Computed values

When TiMgO3 (space group P4mm) is calculated with DFT-LDA, the energy of formation is -3.04 eV/atom. As measured, TiMgO3 (R-3) has a formation enthalpy of -1570 kJ/mol (298 K, Kubaschewski's thermochemical tables). We ran rSCAN on HfSi5C5Sn (space group P3m1) (remark: doubtful: it includes the strain energy of another functional's geometry) and found that its energy of formation is 0.10 eV/atom. We ran rev-vdW-DF2 on NbWSe3Te (space group P3m1) and found that its energy of formation is -0.58 eV/atom. We ran MACE-MPA-0 (machine-learned potential) on ReVNb2 (space group P2/m) and found that its energy of formation is -0.12 eV/atom. When zincblende AlP (space group F-43m) is calculated with PBE+D3(BJ), the energy of formation is -0.61 eV/atom. When it is measured, the formation enthalpy is -164.4 kJ/mol (cubic, 298 K). When HgY2P2Br2 (space group R3m) is calculated with GGA-PBE, the energy of formation is -1.13 eV/atom. When RhGe (space group F-43m) is calculated with GGA-PBE, the energy of formation is -0.01 eV/atom. In the lab, RhGe (Pnma) shows a formation enthalpy of -113.8 kJ/mol (direct synthesis calorimetry). When Ru3MoTi2 (space group P4/mmm) is calculated with GGA-PBEsol, the energy of formation is -0.42 eV/atom. We ran PW91 on ZrSiS4 (space group Cmmm) and found that its energy of formation is -0.86 eV/atom. We ran GGA-PBEsol on NaBaSi4 (space group P2/m) and found that its energy of formation is -0.18 eV/atom. When InZnPS (space group R3m) is calculated with DFT-LDA, the energy of formation is -0.50 eV/atom. When Mg2RbCsCl6 (space group P-6m2) is calculated with GGA-PBE, the energy of formation is -1.98 eV/atom. We ran r²SCAN on SnGe2Se3 (space group P4/mmm) and found that its energy of formation is -0.20 eV/atom. We ran rSCAN on SnZnPAs (space group P3m1) (remark: doubtful: it includes the strain energy of another functional's geometry) and found that its energy of formation is -0.21 eV/atom. We ran r²SCAN on L12 Cu3Pd (space group Pm-3m) (remark: doubtful: it includes the strain energy of another functional's geometry) and found that its energy of formation is -0.10 eV/atom. We ran GGA-PBEsol on Sn8STe7 (space group Pmmm) and found that its energy of formation is -0.29 eV/atom. When ZnLa2SiO6 (space group P4/mmm) is calculated with MACE-MPA-0+D3(BJ) (machine-learned potential), the energy of formation is -2.99 eV/atom. When PtMoSe4 (space group P-6m2) is calculated with SevenNet-l3i5 (machine-learned potential) (remark: doubtful: it includes the strain energy of another functional's geometry), the energy of formation is -0.33 eV/atom. We ran LAK on Ti2ZrPb3O9 (space group P4mm) (remark: doubtful: it includes the strain energy of another functional's geometry) and found that its energy of formation is -2.71 eV/atom. We ran GGA-PBEsol on zinc-blende ZnS (space group F-43m) (remark: doubtful: it includes the strain energy of another functional's geometry) and found that its energy of formation is -0.81 eV/atom. Experiment gives it a formation enthalpy of -206.1 kJ/mol. When ZnLaSb2 (space group P4/nmm) is calculated with MACE-MPA-0 (machine-learned potential) (remark: doubtful: it relaxed to a cell whose proportions differ from the given one's by over 8%), the energy of formation is -0.68 eV/atom. When CuPt-type AlInP2 is calculated with r²SCAN (remark: doubtful: it includes the strain energy of another functional's geometry), the energy of formation is -0.53 eV/atom. We ran rVV10 on InBNP (space group P-6m2) and found that its energy of formation is 0.37 eV/atom. When MoVN2 (space group P4/mmm) is calculated with SevenNet-0 (machine-learned potential), the energy of formation is -0.58 eV/atom. We ran SCAN on Ta2O5 (space group I4/mmm) (remark: doubtful: it includes the strain energy of another functional's geometry) and found that its energy of formation is -2.92 eV/atom. Experiment gives Ta2O5 (β) a formation enthalpy of -489 kcal/mol (powder, 298.15 K, combustion bomb calorimetry). We ran revPBE on Pb5SSe2Te2 (space group Imm2) and found that its energy of formation is -0.54 eV/atom. We ran PET-OMat-S (machine-learned potential) on PbSiGe2 (space group P1) (ordered, space group P1, 58% unlike pairs) and found that its energy of formation is 0.21 eV/atom. We ran GGA-PBE on Sn2CuAuNi4 (space group R-3m) and found that its energy of formation is -0.12 eV/atom. We ran r²SCAN+rVV10 on AsSbSe2Te (space group R3m) (remark: doubtful: it includes the strain energy of another functional's geometry) and found that its energy of formation is -0.09 eV/atom. We ran rSCAN on CGeSi4 (space group P3m1) (remark: doubtful: it includes the strain energy of another functional's geometry) and found that its energy of formation is 0.36 eV/atom. We ran GGA-PBEsol on MoHfN (space group I-4m2) and found that its energy of formation is -0.91 eV/atom. We ran MACE-MPA-0 (machine-learned potential) on BaO2 (space group Cmmm) (remark: doubtful: it relaxed to a cell whose proportions differ from the given one's by over 8%) and found that its energy of formation is -1.89 eV/atom. As measured, BaO2 (I4/mmm) has a formation enthalpy of -629.7 kJ/mol (298 K).